GeBi4Te7 in P-3m1, #164, under biaxial strain of -1% in the (0001) plane by r²SCAN+rVV10 → lowest optical phonon at the zone centre (negative if imaginary) 13.15 cm⁻¹
L12 HfPt3 by r²SCAN+SOC → density of states within about 0.4 eV of the Fermi level 0.098 states/eV per atom
hafnium germanate in I4_1/a, #88, under biaxial strain of +1.2% in the (001) plane by HSE06+BSE → binding energy of the lowest direct exciton 0.423 eV, energy of the lowest bright exciton 5.677 eV, refractive index at 589 nm with excitons 2.118
CaSc2Ni3 in P4/mmm by HSE12s → volume 17 Å³/atom
K2NaLiTe2 in P-4m2 by PBEsol → volume 32 Å³/atom
MgCd4S3Te2 in R3m, #160, cell parameters taken from MgZn4S3Te2 by HSEsol → calculated band gap 1.1 eV
TlInCd2F4Cl2 in I4mm, #107 by LDA → hole mass (harmonic mean over directions) 0.740 m_e, energy of mixing from TlCdF2Cl and InCdF2Cl in the P4mm structure -0.874 meV/atom, shear modulus (Hill average) 9.83 GPa, Young's modulus (Hill average) 27.83 GPa, highest zone-centre vibration of the computed cell 444.6 cm⁻¹, Poisson's ratio (Hill average) 0.416
Zn5InGe in P4/mmm, #123 by PBEsol (remark: without LO-TO splitting) → top optical phonon 179 cm-1
HfNbC2 in R-3m by HSE06 → calculated band gap 0.0 eV
YInSe2 in R-3m by M06-SX → calculated smallest direct gap 2.223 eV
SnGe2SiS8 in P-4, #81, cell parameters taken from SnGe2SiSe8 by MACE-MPA-0 (machine-learned potential) (remark: without LO-TO splitting) → top optical phonon 434 cm-1
Mn2FeAl3 in P4/mmm by SevenNet-0 (machine-learned potential) → volume 12 Å³/atom
HfZrSnC in P-3m1, #164 by PET-OMat-S (machine-learned potential) → energy of formation -0.8 eV/atom
Mg2CdZnTe4 in R3m, #160 by SevenNet-l3i5 (machine-learned potential) → shear modulus (Hill average) 13.15 GPa, Young's modulus (Hill average) 35.06 GPa, elastic constant C11 55.60 GPa, elastic constant C12 26.03 GPa, elastic constant C13 22.29 GPa, elastic constant C33 61.93 GPa
Y3Cd2Ag in P4/mmm, #123 by r2SCAN → density 6.547 g/cm³, mean distance to the nearest neighbour 3.186 Å, lattice constant a 3.684 Å, lattice constant c 11.20 Å, mean distance from the Cd site to its 8 nearest neighbours 3.230 Å
CsLiCdS2 in P3m1 by PBEsol → elastic constant C13 20.95 GPa, elastic constant C33 70.15 GPa, elastic constant C44 21.54 GPa, Poisson's ratio (Hill average) 0.268, longitudinal speed of sound in a polycrystal 3.837 km/s, transverse speed of sound in a polycrystal 2.160 km/s
aluminum selenide in Cc, #9 by HLE16 → calculated band gap 2.4 eV; vs lab value: band gap = 3.1 eV (α, monoclinic)
InGeGaTe3 in Fmm2 by WC → density of states within about 0.4 eV of the Fermi level 0.369 states/eV per atom
PdSO4 in C2/c by PBEsol → elastic Debye temperature 240.7 K
CsRb2TaSe4 in I-42m, on the lattice of CsRb2TaPo4 by HSE06 → calculated smallest direct gap 2.958 eV
YTi3B8 in P6/mmm, #191 by PBEsol → transverse speed of sound in a polycrystal 6.969 km/s, elastic Debye temperature 1084 K
GaAl3Sb3As in Pm, #6 by PET-OMAD-S (machine-learned potential) → shear modulus (Hill average) 29.56 GPa, Young's modulus (Hill average) 74.59 GPa, Poisson's ratio (Hill average) 0.262, Vickers hardness (empirical estimate) 4.464 GPa, longitudinal speed of sound in a polycrystal 4.522 km/s, transverse speed of sound in a polycrystal 2.569 km/s
CuHg2AlTe4 in I-4 by PBEsol (remark: doubtful) → mean lattice thermal conductivity at 300 K 1.798 W/(m K), lattice thermal conductivity along the c axis at 300 K 1.739 W/(m K), mean lattice thermal conductivity at 300 K with a single isotope of each element 1.803 W/(m K)
CsScS2 in P-3m1, #164 by OFR2 → calculated smallest direct gap 2.134 eV
copper(I) tetracyanoborate in P-43m, #215, under biaxial strain of +2.4% in the (111) plane by HSE06 → calculated smallest direct gap 4.911 eV
MgBeSi2As4 in I-4, #82 by r²SCAN+rVV10 → volume 21 Å³/atom
K2YBiSeS3 in Pm, #6 by PBEsol → bulk modulus 42 GPa
BaLaAgS3 in Cmcm by HSE06 → longest distance from S to its first shell of neighbours 3.138 Å
Fe2NiGa in F-43m by HSE06 → net moment 1.5 μB/atom; vs lab value: saturation moment per atom = 1.222 μB (inverse Heusler, Hg2CuTi type, SQUID magnetometry)
Mg2Rh4AlSi in P4/mmm, #123 by PBEsol+DMFT → largest lasting moment of a d shell in the paramagnet 0.033 μB, largest instantaneous moment of a d shell 1.077 μB, mass enhancement of the quasiparticles 1.087
Hf2RhAu3 in P4mm by r2SCAN → volume 18 Å³/atom
TiNb2Ru3 in P4/mmm, #123 by BEEF-vdW → energy of formation -0.4 eV/atom